Simulation summary

tetragonal SrZnH4 (P4/mmm, No. 123) was studied in PBE, where its cell volume per atom equals 11.7 Å³/atom. Ge2S3Te (R-3m) was studied in SevenNet-l3i5 (machine-learned potential), where its ΔEf equals -0.10 eV atom⁻¹. Within rSCAN, hexagonal LaInGa (P-6m2, No. 187) is found to have a DOS within ~0.2 eV of EF of 0.487 states/eV per atom and an average band velocity magnitude at EF of 5.453 10⁵ m/s. Hf6TaNbC8 (C2/m) was studied in PBEsol, where its cell volume per atom equals 11.9 Å³/atom. Within HSE06, zinc-blende AlAs (F-43m) is found to have a calculated minimum direct energy gap of 2.845 eV. As measured, it has a smallest direct gap of 3.0 eV (300 K). cubic CaHfO3 (Pm-3m, No. 221) (on the lattice of SrHfO3) was studied in r2SCAN (remark: without LO-TO splitting), where its highest-frequency Γ mode without LO–TO splitting equals 597 cm⁻¹. Within PBEsol, a 2D sheet of C (+3% biaxial strain in its plane) is found to have a strain energy per atom of 57.28 meV per atom and an average in-plane stress (tensile positive) of 10.98 N/m. Within MEAM (force field), MnFeNi (Imm2) (+2.4% biaxial strain in the (001) plane, other dimensions held) is found to have a strain energy per atom of 14.78 meV per atom and a half-trace of the in-plane stress tensor (compression negative) of 7.873 GPa. Within GW (G0W0 from PBE), trigonal In3GaSe2S2 (P3m1, No. 156) is found to have a calculated band gap Eg of 1.07 eV. trigonal ordered W0.5Mo0.5N (P-3m1, No. 164) (+1% uniaxial strain along [0001], other dimensions held) was studied in optB88-vdW, where its DOS within ~0.2 eV of EF equals 0.479 states/eV per atom, its average band velocity magnitude at EF equals 6.882 10⁵ m/s, its strain energy per atom equals 2.320 meV per atom and its σ (uniaxial, tension positive) equals 7.320 GPa. monoclinic SnGe7SSe7 (Pm, No. 6) (-0.75% uniaxial strain along [001]) was studied in rVV10, where its cell volume per atom equals 25.1 Å³/atom. Within PBEsol+D3(BJ), MgO is found to have a cell volume per atom of 9.1 Å³/atom. Experiment gives it a volume of 9.34 Å³/atom (diffraction). Within PBE, NiAl3 (I4/mmm) is found to have a DOS within ~0.2 eV of EF of 0.501 states/eV per atom, an average band velocity magnitude at EF of 6.886 10⁵ m/s, an intraband plasma frequency ωp (isotropic average) of 7.243 eV, an intraband plasma energy for polarisation parallel to the basal plane of 7.368 eV, a c-axis unscreened plasma energy of 6.987 eV and a bulk resistivity × MFP, directional mean of 7.382 10⁻¹⁶ Ω m². rhombohedral CsCd4As3 (R-3m, No. 166) was studied in LDA, where its DOS within ~0.2 eV of EF equals 0.047 states/eV per atom. rhombohedral ordered ZnGa0.25Al1.75 (R3m, No. 160) was studied in MACE-MPA-0 (machine-learned potential) (remark: without LO-TO splitting), where its highest-frequency Γ mode without LO–TO splitting equals 251 cm⁻¹. orthorhombic Sn6SSe5 (Amm2, No. 38) was studied in rev-vdW-DF2, where its ΔEf equals -0.49 eV atom⁻¹.